PbGe24Si11O72 (P1) by r2SCAN => ΔEf -2.1 eV per atom
Cu2 Si1 Te3 (Cmc21, #36) by HSE06 => ΔEf -0.2 eV per atom
inverse perovskite La3InO by r²SCAN+rVV10 => ΔEf -1.6 eV per atom
CaPd2B (P6222) by r2SCAN => ΔEf -0.6 eV per atom
Ga6 In1 Ni8 Ti1 (P4/mmm, #123) by r²SCAN+rVV10 => ΔEf -0.4 eV per atom
As1 Ba3 O4 Ru1 Sc1 (P4/nmm, #129) by r²SCAN+rVV10 => ΔEf -2.7 eV per atom
C6 Ge2 Hf2 Ta5 (P-3m1, #164) by r²SCAN+rVV10 => ΔEf -0.7 eV per atom
N5 Sc2 Ti2 Zr1 (R3m, #160), spin-restricted by r2SCAN => ΔEf -2.0 eV per atom
Bi1 O8 Sb1 Sc2 (P2/c, #13) by r²SCAN+rVV10 => ΔEf -2.4 eV per atom
Mn2RuSn (I-4m2) by r2SCAN => ΔEf -0.2 eV per atom
Zr4Au2C3 (R-3m) by r2SCAN => ΔEf -0.9 eV per atom
B26 Li1 N26 (R-3, #148) by r²SCAN+D4 => ΔEf -1.3 eV per atom
Fe2 Nb1 (Fd-3m, #227) by r2SCAN => ΔEf 0.0 eV per atom [lab value: Fe2 Nb1 (C14 Laves (MgZn2 type), P63/mmc): formation enthalpy = -40.8 kJ/mol, or -0.141 eV/atom (drop solution calorimetry)]
Rh2 Si1 Tm1 (Cmcm, #63) by r2SCAN => ΔEf -1.1 eV per atom
B2 Fe4 Ge1 Si1 (I4/mcm, #140) by r2SCAN => ΔEf -0.1 eV per atom
Y6CoV5O24 (F222) by r²SCAN+U => ΔEf -3.0 eV per atom